orthorhombic K$_3$Ta$_2$TcO$_8$F (space group Cmmm) / HSE06 / calculated band gap: 1.57 eV
tetragonal NaCdOF (space group P4/mmm) / r2SCAN / calculated band gap: 0.61 eV
tetragonal cesium osmium oxide (CsOsO$_4$) (space group I4$_1$/a) / HSE06 / calculated band gap: 1.38 eV
triclinic AgHg$_6$InSi$_4$O$_4$F$_{24}$ (space group P1) / HSE06 / calculated band gap: 1.73 eV
triclinic AgGaSiO$_5$ (space group P1) / r2SCAN / calculated band gap: 0.90 eV
monoclinic Sn$_2$NbSiS$_6$ (space group P2$_1$) / r2SCAN+rVV10 / calculated band gap: 0.00 eV
Fr2CuAlF6 (space group C2/m) / HSEsol / calculated band gap: 3.81 eV
monoclinic strontium yttrium aluminum oxide (Sr$_2$YAlO$_5$) (space group P2$_1$/c) / r2SCAN / calculated band gap: 4.17 eV
monoclinic titanyl nitrate (space group C2) / r2SCAN+rVV10 / calculated band gap: 3.55 eV
AuRhGe2S6 (space group C2/c) / r2SCAN+rVV10 / calculated band gap: 0.76 eV
triclinic lanthanum cobalt aluminum oxide (LaCo$_2$AlO$_5$) (space group P$\bar{1}$) / HSE06 / calculated band gap: 3.62 eV
delafossite cuprous chromite / r2SCAN+U / calculated band gap: 2.38 eV; vs experiment: band gap 3.2 eV
SrO (space group P4/nmm) / DD-r2SCANH with spin-orbit coupling / calculated band gap: 5.90 eV; vs experiment: SrO (Fm-3m): band gap 5.7 eV
orthorhombic Mn-Pt-Al compound Mn$_2$PtAl (space group Cmcm) / r2SCAN / calculated band gap: 0.00 eV
Y2MnCoSn2 (space group P21/m) / r2SCAN / calculated band gap: 0.00 eV
Ti5Mo2 (space group R-3m) / r2SCAN / calculated band gap: 0.00 eV
chalcopyrite copper indium diselenide (space group I$\bar{4}$2d) / HSE06 / calculated band gap: 0.78 eV; vs experiment: band gap 1.02 eV (chalcopyrite, approximate)
Ni2PtO4 (space group Cmmm) / r2SCAN+U / calculated band gap: 2.46 eV
hexagonal titanium niobium selenide (TiNbSe$_3$) (space group P6$_3$22) / vdW-DF3-opt2 / calculated band gap: 0.00 eV
cubic titanium iridium phosphide (TiIrP) (space group F$\bar{4}$3m) / HSEsol / calculated band gap: 1.80 eV
RhHfO2(BO3) (space group Pc) / r2SCAN / calculated band gap: 1.62 eV
triclinic Mg$_7$Zn$_2$Fe$_{21}$O$_{39}$N (space group P1) / HSE06 / calculated band gap: 2.05 eV
monoclinic In$_{20}$As$_{11}$N$_9$ (space group P2$_1$), nonmagnetic calculation / r2SCAN+rVV10 / calculated band gap: 0.00 eV
La3Nb2Ge2 (space group Pmma) / r2SCAN / calculated band gap: 0.00 eV